First-principles data

Formula; Symmetry; System; Theory; Remark; Calculated Eg^opt [eV]; experiment
thallium tetrathiophosphate; Pnma, no. 62; on the r2SCAN+rVV10 structure; r²SCAN+rVV10 with independent particles and HSE06's gap, where absorption reaches 1 per μm; -; 2.99; band gap 2.0 eV (from S K emission and absorption edges, error 0.2 eV, X-ray emission and absorption)
Bi3O4Cl; C2/c, no. 15; on the r2SCAN structure; r²SCAN with independent particles and HSE06's gap, where absorption reaches 1 per μm; -; 3.73; band gap 2.79 eV (powder, indirect)
B1 sodium bromide; -; on the r2SCAN+rVV10 structure; r²SCAN+rVV10 with independent particles and G0W0's gap, where absorption reaches 1 per μm; -; 7.31; band gap 7.5 eV (rock-salt, approximate)
NaCl-type lithium hydride; -; on the r2SCAN structure; r²SCAN with independent particles and HSE06's gap, where absorption reaches 1 per μm; -; 3.97; -
Ruddlesden-Popper distrontium titanate; -; on the r2SCAN structure; r²SCAN with independent particles and HSE06's gap, where absorption reaches 1 per μm; by direct transitions alone, 0.32 eV above the indirect gap; 3.84; band gap 3.52 eV (powder, 295 K, diffuse reflectance)
CdTbCsSe3; Cmcm, no. 63; on the r2SCAN+rVV10 structure; r²SCAN+rVV10 with independent particles and HSE06's gap, where absorption reaches 1 per μm; 4f levels left out; 3.18; band gap 2.6 eV (single crystal, (001) face)
WNa3O4Cl; P4/nmm, no. 129; on the r2SCAN structure; r²SCAN with independent particles and HSE06's gap, where absorption reaches 1 per μm; -; 6.65; -
spinel mercury thioindate; -; on the r2SCAN structure; G0W0 and the Wannier-Mott model, for the lowest exciton, which may be dark or indirect; estimated for the indirect exciton, with the direct one at 1.72 eV, and with the binding by the Wannier–Mott model; 1.47; band gap 2.0 eV (spinel, 300 K, direct, optical)
ZrLa2S5; Pnma, no. 62; on the r2SCAN structure; G0W0 and the Wannier-Mott model, for the lowest exciton, which may be dark or indirect; with the binding by the Wannier–Mott model; 2.20; -
perovskite RbMnF3; Pm-3m; on the r2SCAN+U structure; r²SCAN+U with independent particles and G0W0's gap, where absorption reaches 1 per μm; -; 7.83; -
bismuth oxyselenide; I4/mmm, no. 139; on the r2SCAN structure; G0W0 and the Wannier-Mott model, for the lowest exciton, which may be dark or indirect; estimated for the indirect exciton, with the direct one at 2.10 eV, and with the binding by the Wannier–Mott model; 1.17; -
Pb2Nb2O15Se4; C2/c, no. 15; on the r2SCAN structure; r²SCAN with independent particles and HSE06's gap, where absorption reaches 1 per μm; -; 3.90; Pb2Nb2O15Se4 (monoclinic): band gap 3.15 eV
orthorhombic diantimony triselenide; -; on the r2SCAN+rVV10 structure; r²SCAN with spin-orbit coupling, by independent particles and with the shift to HSE06's gap, where absorption reaches 1 per μm; -; 1.38; band gap 1.2 eV (orthorhombic)
CuNb3O8; P21/c; on the r2SCAN structure; r²SCAN with independent particles and HSE06's gap, where absorption reaches 1 per μm; by direct transitions alone, 0.08 eV above the indirect gap; 1.86; band gap 1.27 eV (powder, optical absorption edge)
scheelite-type europium(II) tungstate; -; on the r2SCAN structure; r²SCAN with independent particles and HSE06's gap, where absorption reaches 1 per μm; -; 1.73; -
vanadium oxymonochloride; Pmmn, no. 59; on the r2SCAN+U+rVV10 structure; r²SCAN+U+rVV10 with independent particles and HSE06's gap, where absorption reaches 1 per μm; by direct transitions alone, 0.23 eV above the indirect gap; 3.26; band gap 2.1 eV